rock-salt AgI by r²SCAN+D3(BJ) -> volume per atom 27.9 Å³ per atom [experiment: AgI (P6mm): volume 34.45 Å³/atom (diffraction)]
ZrN (P6₃/mmc, hexagonal) by rSCAN -> volume per atom 12.5 Å³ per atom [experiment: ZrN (Fm-3m): volume 11.99 Å³/atom (diffraction)]
Cu₂AuIn (F-43m, cubic), at 8 GPa by PBEsol+D3(BJ) -> volume per atom 14.1 Å³ per atom
W₆GaAl (Pm-3, cubic), under uniaxial strain of -2.4% in the [110] direction by DFT-PBEsol -> volume per atom 15.1 Å³ per atom
CdZnSe2 (R3m), +4.5% biaxial strain in the (0001) plane by SevenNet-l3i5 (machine-learned potential) -> volume per atom 28.2 Å³ per atom
Hf₄CN₂ (I4/mmm, tetragonal) by PET-MAD-S 1.6 (machine-learned potential) -> volume per atom 13.5 Å³ per atom
InGaTe₂ (P-3m1, trigonal) by PET-OMAD-S+D3(BJ) (machine-learned potential) -> volume per atom 30.3 Å³ per atom
TiWO5 (Pm), at 5 GPa by DFT-PBEsol -> volume per atom 11.5 Å³ per atom
hexagonal CdTe, at 0.5 GPa by WC -> volume per atom 34.1 Å³ per atom [experiment: CdTe (F-43m) at ambient pressure: volume 34.01 Å³/atom (diffraction)]
ThRh₂ (P6₃/mmc, hexagonal), at 3 GPa by DFT-PBEsol -> volume per atom 18.1 Å³ per atom [experiment: ThRh2 (P63/mmc) at ambient pressure: volume 18.09 Å³/atom (diffraction)]
YGa₃ (Pm-3m, cubic) by PET-OMat-S (machine-learned potential) -> volume per atom 19.8 Å³ per atom
cubic perovskite SrFeO₃ (Pm-3m, cubic), ferromagnetic (001) planes stacked antiferromagnetically by DFT-PBE -> volume per atom 11.5 Å³ per atom